DFT results

r²SCAN+rVV10 run on NbSe (P2_1/m) finished: volume per atom = 21.3 Å^3/atom
r²SCAN+U+rVV10 run on Cu2PdO3 (Cccm) finished: volume per atom = 11.2 Å^3/atom
DFT (r2SCAN) run on GaAlGeO5 (Pnnm) finished: volume per atom = 11.8 Å^3/atom
DFT (r2SCAN) run on ZrSi6 (Cmcm) finished: volume per atom = 18.8 Å^3/atom
r²SCAN+U+rVV10 run on Sr3Co2O5(OH)2·2H2O (C2) finished: volume per atom = 10.6 Å^3/atom
r²SCAN+rVV10 run on La4BiSbO10 (P2_1), spin-restricted finished: volume per atom = 15.1 Å^3/atom
r²SCAN+U run on NiSiB2O6 (C2/c) finished: volume per atom = 7.9 Å^3/atom
DFT (r2SCAN) run on GeNb4Te8 (Imm2) finished: volume per atom = 27.6 Å^3/atom
r²SCAN+rVV10 run on Cu2ZnSnO4 (Pbcn) finished: volume per atom = 12.2 Å^3/atom
r²SCAN+U run on ordered Na0.8Li0.2F (P3m1) finished: volume per atom = 11.9 Å^3/atom
DFT-PBEsol run on Rh2P (Fm-3m) finished: volume per atom = 13.7 Å^3/atom; vs measured: volume = 13.90 Å³/atom (diffraction)
DFT (r2SCAN) run on ScAgC (P-1) finished: volume per atom = 14.9 Å^3/atom